crystal	space group	system	method	remark	result	expt.
TaTi5Co2	P-4m2	-	r²SCAN	-	density of states N(E) averaged over approximately E_F ± 0.2 eV 1.306 states/eV per atom	-
Sc3SnO	Pm-3m	-	r²SCAN	-	formation energy per atom -1.64 eV/atom	-
SrRhO6I	P312	-	SevenNet-0+D3(BJ) (machine-learned potential)	-	shear modulus (VRH average) 34.67 GPa; E_VRH 92.04 GPa; elastic constant C11 178.4 GPa; elastic constant C12 105.4 GPa; elastic constant C13 58.52 GPa; elastic constant C33 85.84 GPa	-
BaSe	P6_3mc	-	DD-RSH-CAM	-	theoretical VBM–CBM gap 3.82 eV	BaSe (Fm-3m): band gap = 3.58 eV
CaMnF6	P312	-	WC	-	average volume per atom 13.5 Å³/atom	-
Rb3NaAu2P2	Pm	-	PET-MAD-S 1.6 (machine-learned potential)	without LO-TO splitting	highest optical phonon frequency at Γ 306 cm⁻¹	-
La2PtNi	Pmc2_1	-	GGA-PBEsol	-	average volume per atom 23.1 Å³/atom	-
Ag2Sb2MnTe6	C2/m	-	HSE	-	theoretical VBM–CBM gap 0.00 eV	-
Sc2AsSb	R-3m	under biaxial strain of -0.75% in the (10-10) plane	PET-OMAD-S (machine-learned potential)	-	average volume per atom 21.8 Å³/atom	-
In2GaP2As	I4mm	-	DFT-LDA	-	theoretical VBM–CBM gap 0.00 eV	-
MnS6F2	C2/m	(010) in-plane biaxial strain of -3.6%, no out-of-plane cell relaxation	PBEsol+DMFT	-	theoretical VBM–CBM gap 2.00 eV	-
RbZn4As3	P4/mmm	-	HSE	-	theoretical smallest direct gap 0.689 eV	band gap = 0.58 eV (polycrystal, Arrhenius fit of intrinsic resistivity above 595 K)
BeMg2SeTe2	Imm2	under biaxial strain of +2.4% in the (010) plane	HSEsol	-	photon energy at which the absorption coefficient reaches 10 μm⁻¹ 4.152 eV; reflectivity at 589 nm 17.91 %; index of refraction at 589 nm 2.467; k (589 nm) 0.000; index of refraction at 193 nm 2.142; k (193 nm) 2.439	-
Mg2PbO4	C2/m	-	GGA-PBEsol	without LO-TO splitting	highest optical phonon frequency at Γ 596 cm⁻¹	-
CuNi7Sn8	P-3m1	-	SevenNet-0 (machine-learned potential)	-	average volume per atom 17.6 Å³/atom	-
TaNbV2Cr2	Imm2	-	GGA-PBEsol	-	formation energy per atom -0.13 eV/atom	-